Calculated properties

orthorhombic W5Mo2 (space group Fmmm), +0.75% (100) biaxial strain / SevenNet-0 (machine-learned potential) / energy relative to the unstrained cell: 1.469 meV/atom / mean in-plane stress, positive in tension: 1.857 GPa
orthorhombic Rb2SrSnIBr5 (space group Pmmm), at 0.5 gigapascals / DFT (LDA) / theoretical smallest direct gap: 0.894 eV
Ba3Zr2SnO9 (space group P4/mmm), at 3 GPa / PET-OMat-S (machine-learned potential) / volume: 14.7 Å³/atom
TlMnF3 (space group Pm-3m) / DFT-r2SCAN / mean electron effective mass: 0.48 m_e
Sr2ZrTaO6 (space group P4/mmm) / DFT-r2SCAN / volume: 13.7 Å³/atom
Pt3In5Al (space group P3m1) / DFT-PBEsol (remark: doubtful: the k-mesh, or the interpolation on it, may be too coarse) / lattice constant a: 4.407 Å / lattice constant c: 11.11 Å
Mg3As2 (space group Pn-3m), on the lattice of Mg3P2 / DFT-PBE / mean distance to the nearest neighbour: 2.607 Å / mean distance from the As site to its 6 nearest neighbours: 2.607 Å
WC-type NbN (space group P-6m2) / DFT-r2SCAN / volume: 10.9 Å³/atom; vs experiment: volume 10.44 Å³/atom (diffraction)
orthorhombic TaNb2P3 (space group Imm2), under +0.75% shear between [010] and [100] / PET-OMat-S (machine-learned potential) / energy relative to the unstrained cell: 0.565 meV/atom / shear stress: 1.383 GPa
InTe (space group Fm-3m), -1% biaxial strain in the (001) plane / DFT-r2SCAN / density of states within about 0.2 eV of the Fermi level: 0.449 states/eV per atom / energy relative to the unstrained cell: 1.141 meV/atom / mean in-plane stress, positive in tension: -0.620 GPa
cubic KBaZrNbO6 (space group F-43m) / DFT (LDA) / hole mass (harmonic mean over directions): 1.328 m_e
SbVSe4, sheet, +1.6% uniaxial strain in its plane, at right angles to a shortest lattice vector, other dimensions held / DFT-PBE (remark: doubtful) / spin polarisation near the Fermi level: 37.21 %
monoclinic AuGaO3 (space group C2/c), cell parameters taken from AuAlO3 / DFT-PBEsol / mean distance to the nearest neighbour: 1.964 Å / mean distance from the Ga site to its 4 nearest neighbours: 1.947 Å
tetragonal Y2Sc5AlN8 (space group P4/mmm) / DFT-r2SCAN / hole mass (harmonic mean over directions): 0.368 m_e / shear modulus (Hill average): 147.9 GPa / Young's modulus (Hill average): 355.9 GPa / elastic constant C11: 366.2 GPa / elastic constant C12: 99.57 GPa
cubic ZnS, +1.6% [001] uniaxial strain, lateral dimensions fixed / PET-OMAD-S (machine-learned potential) / lowest optical phonon at the zone centre (negative if imaginary): 269.7 cm⁻¹
calcite CaCO3 / PBE0@PBE / theoretical band gap: 7.93 eV